| compound | symmetry | case | functional | remark | result | observed |
|---|---|---|---|---|---|---|
| HP-Bi₂O₃ | - | - | DFT (r2SCAN) | - | cell length a 7.803 Å; lattice constant c 6.085 Å; crystal density 9.645 g/cm³; average nearest-neighbour interatomic distance 2.122 Å | Bi2O3 (α, P21/c): density = 9.4 g/cm³ (X-ray density) |
| TeSeO₆ | R3̄, #148 | -1.2% [0001] uniaxial strain | DFT (r2SCAN) | - | cell length a 4.809 Å; lattice constant c 12.48 Å; crystal density 6.028 g/cm³; average nearest-neighbour interatomic distance 1.810 Å; distance from oxygen to the closest atom in its first coordination shell 1.793 Å; distance from O to its farthest first-shell neighbor 1.928 Å | - |
| Zn₆TiO₈ | Fm3̄m, #225 | -0.75% [111] uniaxial strain | DFT (r2SCAN) | - | cell length a 8.516 Å; crystal density 6.110 g/cm³; average nearest-neighbour interatomic distance 2.050 Å; distance from titanium to the closest atom in its first coordination shell 1.964 Å; distance from Ti to its farthest first-shell neighbor 1.964 Å; average transverse strain 0.227 % | - |
| MoN₂ | P6̄m2, #187 | under an applied pressure of 5 GPa | DFT (r2SCAN) | - | cell length a 2.892 Å; lattice constant c 3.871 Å; crystal density 7.340 g/cm³; average nearest-neighbour interatomic distance 1.619 Å; distance from nitrogen to the closest atom in its first coordination shell 1.389 Å; distance from N to its farthest first-shell neighbor 1.389 Å | - |
| MgAg₂SnS₄ | I4̄, #82 | - | hybrid DFT (HSE06) | - | cell length a 5.858 Å; lattice constant c 11.24 Å; crystal density 4.192 g/cm³; average nearest-neighbour interatomic distance 2.456 Å; average distance from Ag to its 4 nearest neighbors 2.582 Å | - |
| MgTlBiCl₆ | P312, #149 | ε_biax = -1.2% in the (112̄0) plane | DFT (r2SCAN) | - | cell length a 6.791 Å; lattice constant c 6.861 Å; crystal density 3.895 g/cm³; average nearest-neighbour interatomic distance 2.616 Å; distance from bismuth to the closest atom in its first coordination shell 2.713 Å; distance from Bi to its farthest first-shell neighbor 2.727 Å | - |
| chalcopyrite ZnSiN₂ | - | under an applied pressure of 5 GPa | DFT (r2SCAN) | - | cell length a 4.412 Å; lattice constant c 8.241 Å; crystal density 5.031 g/cm³; average nearest-neighbour interatomic distance 1.808 Å; distance from nitrogen to the closest atom in its first coordination shell 1.736 Å; distance from N to its farthest first-shell neighbor 1.736 Å | - |
| monoclinic WO3 | P21/c | -2% uniaxial strain along [100] | DFT (r2SCAN) | - | cell length a 7.342 Å; b lattice parameter 7.442 Å; lattice constant c 10.78 Å; crystal density 7.273 g/cm³; average nearest-neighbour interatomic distance 1.790 Å; distance from tungsten to the closest atom in its first coordination shell 1.750 Å | WO3 (monoclinic, P21/c): a = 7.297, b = 7.528, c = 7.68 Å (powder, P21/n setting, XRD Rietveld refinement, on the paper's own axes); unstrained WO3 (P21/c): density = 7.16 g/cm³ |
| NaAgHgGeSSe3 | P1 | +1% biaxial strain in the (010) plane | hybrid DFT (HSE06) | - | cell length a 5.847 Å; b lattice parameter 5.765 Å; lattice constant c 7.583 Å; crystal density 5.172 g/cm³; average nearest-neighbour interatomic distance 2.437 Å; distance from sulfur to the closest atom in its first coordination shell 2.228 Å | - |
| MnZn₃Te₄ | P4̄2m, #111 | ε_biax = +0.8% in the (110) plane | hybrid DFT (HSE06) | - | cell length a 6.215 Å; lattice constant c 6.256 Å; crystal density 5.232 g/cm³; average nearest-neighbour interatomic distance 2.685 Å; distance from zinc to the closest atom in its first coordination shell 2.675 Å; distance from Zn to its farthest first-shell neighbor 2.685 Å | - |
| ZrPtS3Te | P3m1 | +0.5% biaxial strain in the (0001) plane | r2SCAN+D3(BJ) | - | cell length a 3.737 Å; lattice constant c 11.40 Å; crystal density 6.142 g/cm³; average nearest-neighbour interatomic distance 2.546 Å; distance from platinum to the closest atom in its first coordination shell 2.473 Å; distance from Pt to its farthest first-shell neighbor 2.602 Å | - |
| CdZn2STe2 | I-4m2 | - | hybrid DFT (HSE06) | - | cell length a 4.268 Å; lattice constant c 18.19 Å; crystal density 5.316 g/cm³; average nearest-neighbour interatomic distance 2.568 Å; average distance from Cd to its 4 nearest neighbors 2.793 Å | - |
| PbSn₂Se₂Te | P3m1, #156 | - | DFT (r2SCAN) | - | cell length a 4.377 Å; crystal density 6.817 g/cm³ | - |
| rock-salt CdSe | - | - | DFT (r2SCAN) | - | cell length a 5.691 Å; crystal density 6.896 g/cm³; average nearest-neighbour interatomic distance 2.846 Å; distance from selenium to the closest atom in its first coordination shell 2.846 Å; distance from Se to its farthest first-shell neighbor 2.846 Å | CdSe (cadmoselite, wurtzite type, P63mc): density = 5.66 g/cm³ (X-ray density) |
| Y2Si | Cmcm | - | DFT (r2SCAN) | - | cell length a 4.186 Å; b lattice parameter 11.66 Å; lattice constant c 6.423 Å; crystal density 4.362 g/cm³; average nearest-neighbour interatomic distance 2.935 Å | - |
| D019 WCo3 | P63/mmc | -2% biaxial strain in the (0001) plane | DFT (r2SCAN) | - | cell length a 4.952 Å; lattice constant c 4.158 Å; crystal density 13.57 g/cm³; average nearest-neighbour interatomic distance 2.432 Å; distance from tungsten to the closest atom in its first coordination shell 2.476 Å; distance from W to its farthest first-shell neighbor 2.542 Å | unstrained WCo3 (hP8, P63/mmc): a = 5.13 Å |
| In₂O₃ | Pbcn, #60 | ε_biax = +1.5% in the (010) plane | hybrid DFT (HSE06) | - | cell length a 8.088 Å; b lattice parameter 5.431 Å; lattice constant c 5.681 Å; crystal density 7.390 g/cm³; average nearest-neighbour interatomic distance 2.140 Å; distance from oxygen to the closest atom in its first coordination shell 2.139 Å | In2O3 (Pbcn): a = 7.929, b = 5.482, c = 5.59 Å (powder, on the paper's own axes); unstrained In2O3 (cubic, Ia-3): density = 7.117 g/cm³ |
| Sc2Se3 | Immm | +0.5% uniaxial strain along [010] | DFT (r2SCAN) | - | cell length a 3.828 Å; b lattice parameter 5.422 Å; lattice constant c 11.88 Å; crystal density 4.402 g/cm³; average nearest-neighbour interatomic distance 2.689 Å; distance from scandium to the closest atom in its first coordination shell 2.684 Å | unstrained Sc2Se3 (Sc2S3 type, orthorhombic, Fddd): density = 4.55 g/cm³ (298 K) |
| ordered WSe₀.₅STe₀.₅ | Cm, #8 | +0.5% [001] uniaxial strain | r2SCAN+rVV10 | - | cell length a 27.16 Å; b lattice parameter 3.283 Å; lattice constant c 5.693 Å; crystal density 8.502 g/cm³; average nearest-neighbour interatomic distance 2.480 Å; distance from tungsten to the closest atom in its first coordination shell 2.391 Å | - |
| Ge₂N₂O | Imm2, #44 | - | DFT (r2SCAN) | - | cell length a 3.070 Å; b lattice parameter 9.231 Å; lattice constant c 4.876 Å; crystal density 4.549 g/cm³; average nearest-neighbour interatomic distance 1.789 Å; distance from germanium to the closest atom in its first coordination shell 1.762 Å | - |
| Ba₄SrAu₂O₈ | I4/mmm, #139 | - | DFT (r2SCAN) | - | cell length a 8.554 Å; lattice constant c 6.987 Å; crystal density 7.528 g/cm³; average nearest-neighbour interatomic distance 2.267 Å; ⟨dNN⟩ for O 2.046 Å | - |
| Sc₂AuIn | P4/mmm, #123 | under an applied pressure of 1 GPa | DFT (r2SCAN) | - | cell length a 3.356 Å; lattice constant c 7.345 Å; crystal density 8.064 g/cm³; average nearest-neighbour interatomic distance 2.959 Å | - |
| CsCl-type ScZn | - | - | DFT (PBEsol) | - | cell length a 3.304 Å; crystal density 5.081 g/cm³; average nearest-neighbour interatomic distance 2.861 Å | a = 3.35 Å (diffraction) |
| CaAuZn₂Si | I4mm, #107 | - | DFT (r2SCAN) | - | cell length a 4.125 Å; lattice constant c 10.96 Å; crystal density 7.048 g/cm³; average nearest-neighbour interatomic distance 2.602 Å; distance from calcium to the closest atom in its first coordination shell 3.160 Å; distance from Ca to its farthest first-shell neighbor 3.536 Å | - |
| O3-NaCoO₂ | R3̄m, #166 | ε_biax = -1% in the (0001) plane | DFT (PBEsol) | - | cell length a 2.862 Å; lattice constant c 15.54 Å; crystal density 5.148 g/cm³; average nearest-neighbour interatomic distance 2.016 Å; distance from oxygen to the closest atom in its first coordination shell 1.917 Å; distance from O to its farthest first-shell neighbor 1.917 Å | unstrained NaCoO2 (rhombohedral, ABCABC oxygen packing, R-3m): a = 2.88, c = 15.58 Å (powder) |
| Ba₂CaRuO₆ | I4/m, #87 | - | DFT (PBEsol) | not the ground state | cell length a 5.845 Å; lattice constant c 8.310 Å; crystal density 5.986 g/cm³; average nearest-neighbour interatomic distance 2.121 Å; average distance from Ba to its 12 nearest neighbors 2.935 Å | - |
| Ni₂CuAgC₈N₈ | Amm2, #38 | - | r2SCAN+D3(BJ) | doubtful: two programs disagree under rVV10 | cell length a 6.113 Å; average distance from Cu to its 4 nearest neighbors 1.982 Å | - |
| Ti2CN | I41/amd | - | DFT (r2SCAN) | - | cell length a 4.272 Å; lattice constant c 8.579 Å; crystal density 5.164 g/cm³; average nearest-neighbour interatomic distance 2.126 Å | - |
| ZrCu2Zn | Fm-3m | - | DFT (PBEsol) | - | cell length a 6.128 Å; crystal density 8.187 g/cm³; average nearest-neighbour interatomic distance 2.654 Å | a = 6.18 Å (diffraction) |
| CaBi₂SnO₆ | R3, #146 | - | DFT (PBEsol) | - | cell length a 5.859 Å; lattice constant c 14.77 Å; crystal density 7.631 g/cm³; average nearest-neighbour interatomic distance 2.152 Å | - |
| ZrIrCu | Cmcm, #63 | under an applied pressure of 10 GPa | DFT (r2SCAN) | - | cell length a 4.129 Å; b lattice parameter 9.018 Å; lattice constant c 5.023 Å; crystal density 12.32 g/cm³; average nearest-neighbour interatomic distance 2.590 Å; distance from zirconium to the closest atom in its first coordination shell 2.683 Å | - |
| CoNiAs | P4/nmm, #129 | - | DFT (r2SCAN) | - | cell length a 3.569 Å; lattice constant c 5.732 Å; crystal density 8.758 g/cm³; average nearest-neighbour interatomic distance 2.284 Å; average distance from As to its 5 nearest neighbors 2.303 Å | - |